{"formula": "Cu2HfP2", "sg": "P-3m1", "case": "(0001) face, film 6.1 angstroms in thickness", "xc": "PBEsol", "density of states within about 0.2 eV of the Fermi level [states/eV per atom]": 0.195}
{"formula": "YNbO4", "sg": "P21", "xc": "MACE-MPA-0 (machine-learned potential)", "shear modulus (Hill average) [GPa]": 63.29, "Young's modulus (Hill average) [GPa]": 163.2, "Poisson's ratio (Hill average)": 0.290, "longitudinal speed of sound in a polycrystal [km/s]": 6.275, "transverse speed of sound in a polycrystal [km/s]": 3.414, "elastic Debye temperature [K]": 488.2}
{"formula": "NiS", "sg": "P-3m1", "xc": "vdW-DF-cx", "density of states within about 0.4 eV of the Fermi level [states/eV per atom]": 0.754}
{"formula": "Sb2Se3", "sg": "Pnma", "case": "sheet, 2 layers", "xc": "LDA", "ionization energy [eV]": 5.26, "measured": "Sb2Se3 (orthorhombic, Pbnm setting, Pnma): ionisation energy 5.13 eV ((100) face, XPS valence band edge and secondary electron cut-off)"}
{"formula": "Pb3GeSe4", "sg": "I4/mmm", "xc": "rev-vdW-DF2", "volume [Å³/atom]": 27.7}
{"formula": "BaSrGa3Al", "sg": "P3m1", "case": "Na incorporated on the Sr sublattice, 1-in-4 replacement", "xc": "PBEsol", "lattice constant a [Å]": 4.386, "lattice constant c [Å]": 9.693, "mean distance from the doped site to its 12 nearest neighbours [Å]": 3.429, "change in volume per atom [%]": -1.018}
{"formula": "TaS2", "case": "Bi incorporated on the Ta sublattice in a sheet, +4% in-plane biaxial strain, 1 in 12 substituted", "xc": "PBEsol", "work function [eV]": 5.98}
{"formula": "PbSnSeS", "case": "sheet", "xc": "PBE", "remark": "doubtful: the cell and its end members may not have kept one structure", "energy of mixing from PbSnS2 and PbSnSe2 as such sheets [meV/atom]": 10.60}
{"formula": "ordered GeS0.25Se0.75", "sg": "Pm", "xc": "r2SCAN+rVV10", "mean electron effective mass [m_e]": 0.27}
{"formula": "LiYS2", "sg": "R-3m", "case": "neutral Y self-interstitial, 28-atom host supercell, chemical potentials taken from the elemental phases", "xc": "PBE", "remark": "doubtful: it includes the strain energy of another functional's geometry", "formation energy [eV]": -0.16}
{"formula": "BiTe", "sg": "P-3m1", "case": "I incorporated on the Te sublattice (site 3 of 3), 1-in-18 replacement", "xc": "rVV10", "remark": "doubtful", "substitution energy [eV]": -0.14}
{"formula": "ordered GeS0.5Te0.5", "sg": "Cm", "case": "(010) face, film 4.0 angstroms in thickness", "xc": "MS2", "theoretical smallest direct gap [eV]": 1.374}